At the PBE+D3(BJ) level, 2H-WSe2 (space group P63/mmc) (at 0.5 GPa) shows a volume change of -0.963 %.
According to PET-OMAD-S (machine-learned potential), TaNbSb2 (space group P1) (Imm2-type ordering) has an atomic volume of 20.7 A^3/atom.
According to r²SCAN+D3(BJ), cubic CsCdCl3 (space group Pm-3m) (-3% biaxial strain in the (001) plane) has an energy relative to the unstrained structure of 14.91 meV atom⁻¹ and a direction-averaged in-plane stress σ_ip (positive for tension) of -2.773 GPa.
At the PBE level, PbTi2SnO6 (space group P4/mmm) (at 4.5 GPa) (remark: doubtful: the result may have an error that comes from the set-up or the analysis) shows a conduction-band effective mass of 0.66 m_e.
At the EAM (force field) level, face-centered cubic Pt shows a bulk modulus B_0 of 281 GPa. In experiments on Pt (Fm-3m), the bulk modulus is 278 GPa (compressibility).
At the SCAN level, a two-dimensional (2D) nanosheet of In3GaTe2Se2 (in-plane uniaxial ε = +1%, ⊥ shortest lattice translation) (remark: doubtful) shows a conduction band minimum below the vacuum level of 4.28 eV.
According to rev-vdW-DF2, Ti2SSe2Te (space group P3m1) has a DOS within ~0.2 eV of E_F of 0.570 states/eV per atom.
According to PBEsol, Sr2ZrTiO6 (space group Pmm2) has an atomic volume of 12.9 A^3/atom.
According to LDA, Sr3Fe2O5 (space group Immm) has a DOS within ~0.2 eV of E_F of 0.487 states/eV per atom, a spin polarization ratio near the Fermi energy of -69.19 % and a highest spin moment of any atom of 2.296 Bohr magnetons. When Sr3Fe2O5 (Immm) is measured, the ordered moment is 2.76 μB (for Fe, at 1.4 K, by neutron diffraction, on a powder).
According to PBE, In4Ga3P2As5 (space group R3m) ((0001) in-plane biaxial strain of -1.2%) has a unit cell dimension a of 4.144 Å, a lattice parameter c of 72.76 Å, a crystal density of 5.086 g/cc, an avg. NN distance r_NN of 2.527 Å, a shortest Ga nearest-neighbour distance of 2.479 Å and a first-shell Ga bond distance (max.) of 2.523 Å.
According to PBE, fcc Ni (AFM stacking of FM (001) layers) has an atomic volume of 10.8 A^3/atom. Experiment gives Ni (Fm-3m) a volume of 10.94 Å³/atom (diffraction).
According to PBE, GaBP2 (space group R3m) (remark: doubtful) has an average high-frequency dielectric constant of 10.52 and a static refractive index n(0) averaged over directions of 3.243.